DFT results

Formula & Space group & Case & Theory & Remark & Result & measured \\
\hline
BaSrSbVO$_{6}$ & No. 6 & - & revPBE & - & net magnetic moment 0.07 μB/atom & - \\
Ge3Si3N8 & P-6 & O substituting for N (next to 3 Si), 1 in 16 & DFT-PBE & - & lattice constant a 7.961 Å; lattice constant c 3.022 Å; mean distance from the doped site to its 3 nearest neighbours 1.828 Å; change in volume per atom 1.939 % & - \\
CaMg$_{2}$Sb$_{2}$(10$\bar{1}$1) & No. 164 & 10.6 Å thick layer & DFT (r2SCAN) & - & surface energy 0.81 J/m2 & - \\
tetragonal scheelite BiVO$_{4}$ & - & Cl$_{\mathrm{O}}$, 6.25% Cl-doped & DFT-PBEsol & - & net spin moment of the cell 1 μB & - \\
ZrSnS$_{2}$Se$_{2}$ & No. 10 & sheet, 2 layers thick & rVV10 & - & work function 6.02 eV & - \\
ZrAsBr & No. 156 & sheet, 2 layers thick & PW91 & doubtful & hole mass (harmonic mean over directions) 0.885 m_e & - \\
PdNiGeSi & Pmn21 & (010) surface, 17.2 Å film & DFT (r2SCAN) & - & work function 4.87 eV & - \\
2H-SnS$_{2}$ & No. 164 & - & r2SCAN+rVV10 & doubtful: it includes the strain energy of another functional's geometry & formation energy -0.58 eV/atom & formation enthalpy -167.4 kJ/mol (298 K) \\
MoAl$_{5}$ & No. 2 & neutral Va$_{\mathrm{Mo}}$, Mo-rich environment, 36 atoms per supercell & PET-OMat-S (machine-learned potential) & - & formation energy 3.03 eV & - \\
PbBr$_{2}$ & No. 156 & neutral Br$_{\mathrm{Pb}}$ (site 2 of 3), Br-rich environment, 36 atoms per supercell & rVV10 & - & formation energy -0.24 eV & - \\
Al$_{5}$P$_{3}$As$_{2}$ & No. 160 & Ga$_{\mathrm{Al}}$ (site 1 of 5), site fraction 1/15 & DFT (r2SCAN) & - & lattice constant a 3.925 Å; lattice constant c 48.09 Å; mean distance from the doped site to its 4 nearest neighbours 2.414 Å; change in volume per atom -0.046 % & - \\
Ca3ZnF8 & Pm-3m & - & SevenNet-0 (machine-learned potential) & - & volume 13.2 Å³/atom & - \\
CuAl & - & (110) film, about 10 Å thick & DFT (r2SCAN) & - & work function 4.51 eV & - \\
Ge$_{3}$Si$_{5}$ & No. 38 & - & PET-OMat-S (machine-learned potential) & - & formation energy 0.02 eV/atom & - \\
wurtzite GaSb(10$\bar{1}$0) & No. 186 & 14.9 Å thick layer & DFT-PBEsol & - & electron affinity 4.05 eV & GaSb (cubic, F-43m): electron affinity 4.06 eV (300 K) \\
SrFCl(11$\bar{2}$0) & No. 194 & 8.2 Å thick layer & HSE06@PBE & - & calculated band gap 6.81 eV & - \\
Sn$_{2}$GeSi & No. 156 & neutral Sn$_{\mathrm{Ge}}$ (next to 1 Si and 3 Sn), 32-atom simulation cell & DFT (r2SCAN) & - & mean outward shift of the defect site's first shell of neighbours 0.114 Å; largest shift of a host atom 0.161 Å & - \\
4H-SiC & No. 186 & - & hybrid DFT (HSE06) & - & calculated band gap 3.22 eV & band gap 3.26 eV (4H polytype) \\
sphalerite (ZnS) & - & (110) face, 3.9 Å thick layer & DFT-PBE & - & surface energy 0.32 J/m2 & - \\
PdAg2 & C2/m & (100) surface, 8.5 Å film & DFT-PBEsol & doubtful & density of states within about 0.2 eV of the Fermi level 0.304 states/eV per atom & - \\
Mg2ZnO3 & P-3m1 & (11-20) surface, 7.5 Å film & rigid-ion Morse (force field) & - & surface energy 1.99 J/m2 & - \\
Al$_{3}$InP$_{2}$AsSb & No. 25 & - & GFN1-xTB (tight binding) & - & volume 23.2 Å³/atom & - \\
AlN & Fm-3m & - & hybrid DFT (HSE06) & - & calculated widest gap near the Fermi level 6.004 eV; calculated gap between filled and empty levels 6.004 eV & AlN (wurtzite, P63mc): band gap 6.28 eV (300 K) \\
SnGe$_{3}$C$_{4}$ & No. 6 & Ga$_{\mathrm{Ge}}$ (site 1 of 3), site fraction 1/12 & DFT-PBEsol & doubtful: it includes the strain energy of another functional's geometry & substitution energy -0.35 eV & - \\